First-principles data

Formula	Symmetry	Case	experimental value	Theory	Average volume per atom [Å3/atom]
Hg5S4Se	Cm	-	-	Stillinger-Weber (force field)	25.7
tetragonal PbTiO3	P4mm	+1.5% biaxial strain in the (100) plane	unstrained PbTiO3 (P4mm): volume 12.63 Å³/atom (diffraction)	WC	12.7